Stillinger-Weber (force field) gives Zn2Hg2TeSe3 (space group #42) a lowest optical phonon at the zone centre (negative if imaginary) of 71.78 cm⁻¹.
bond-order (force field) predicts that wurtzite CdSe (space group P63mc) (+1.6% biaxial strain in the (11-20) plane) (remark: without LO-TO splitting) has a highest zone-center phonon of 222 cm-1.
MACE-MPA-0 (machine-learned potential) gives MoTaN2 (space group #164) (remark: without LO-TO splitting) a highest zone-center phonon of 533 cm-1.
r2SCAN+D3(BJ)-ATM gives In6PAs5 (space group #156) (under biaxial strain of +2.4% in the (0001) plane) a volume of 28.6 Å³/atom.
MEAM (force field) gives NiFe4Mn3 (space group #12) a lowest optical phonon at the zone centre (negative if imaginary) of 63.11 cm⁻¹.
PBE+D3(BJ) gives ZnSiN2 (space group #160) (under an applied pressure of 9 GPa) a change in volume of -4.396 %.
PET-OMat-S+D3(BJ) (machine-learned potential) gives CrSi2 (space group P6422) (at 3 GPa) (remark: without LO-TO splitting) a highest zone-center phonon of 500 cm-1. Measurements on CrSi2 (P6222) find a highest zone-centre phonon of 456 cm⁻¹ (the highest Raman-active mode, at 295 K, by Raman spectroscopy, on a single crystal).
r2SCAN+D3(BJ) gives CuAu-ordered GaAlN2 (space group #115) (under biaxial strain of +2% in the (001) plane) an energy relative to the unstrained cell of 7.330 meV/atom and a mean in-plane stress, positive in tension of 5.310 GPa.